Within r2SCAN+rVV10, Au₈Mn(100) surface [I4/mmm] is found to have a work function of 5.0 eV.

Within HSE06, SrMgFeP₂O₈ [P1̄] (temperature: 300) is found to have a share of the heat-carrying phonons' scattering that is by four-phonon collisions at 300 K by the Boltzmann equation in HSE06 of 32.1 % and a free path beyond which half of the heat is carried at 300 K by the Boltzmann equation in HSE06 of 2.2 nm.

Within a photodiode's simulation (drift-diffusion, with HSE06's gap and AMSET on r2SCAN's bands), KPd2O3 [R-3m] is found to have a photodiode bandwidth of 0.59 GHz, a bandwidth-efficiency product of 0.59 GHz, a saturation current density of 20.2 A/cm² and a quantum efficiency at 193 nm of 100 %.

Within r2SCAN, cubic Laves phase Co₂Lu is found to have a volume of 15 Å³/atom. In the lab, it shows a volume of 15.06 Å³/atom (diffraction).

Al₃Ni₄Ta [R3̄m] was studied in r2SCAN+rVV10, where its calculated band gap equals 0.0 eV.

Ni₅Fe₇(010) surface [Cmmm] was studied in r2SCAN, where its surface energy equals 2.5 J/m2.

MnHoGe [Pnma] was studied in r2SCAN, for the best-conducting or the mean polarisation (remark: above a zero of ε1 at 0.33 eV that is too damped to count), where its energy of the lowest plasmon for the best-conducting or the mean polarisation equals 15.65 eV.

AuSrO₂ [C2/m] was studied in PBE0 (remark: with spin-orbit coupling), where its energy above competing phases equals 52 meV/atom.

Within DD-r2SCANH, Ti₄CaO₉ [P4/n] is found to have an excess of the least direct gap over the band gap by DD-r2SCANH of 0.02 eV.

Within r2SCANh, K₃SbO₄ [P2/c] is found to have a calculated least direct gap of 3.73 eV, a calculated band gap with spin-orbit coupling of 3.60 eV, a density of 3.92 g/cm³ and an energy above competing phases of 37 meV/atom.

Within r2SCAN, HfNi₂Sb(101̄0) surface [P6₃/mmc] (spin-paired calculation) is found to have a work function of 4.8 eV.

ZnGeAsP [I2₁2₁2₁] was studied in AMSET without the carriers' screening of phonons (r2SCAN's bands fitted to HSE06's, with spin-orbit coupling), where its mobility of holes at 300 K by AMSET equals 474 cm²/(V s), its Seebeck coefficient with 10¹⁹ holes per cm³ at 300 K by AMSET equals 258 μV/K, its mobility of holes at 300 K by AMSET along the second-best axis equals 482 cm²/(V s), its rate at which polar phonons scatter holes in the pure crystal at 300 K equals 7.8 per ps, its share of polar phonons in the pure crystal's scattering of holes at 300 K equals 86 % and its conductivity with 10¹⁹ holes per cm³ at 300 K by AMSET equals 249 S/cm.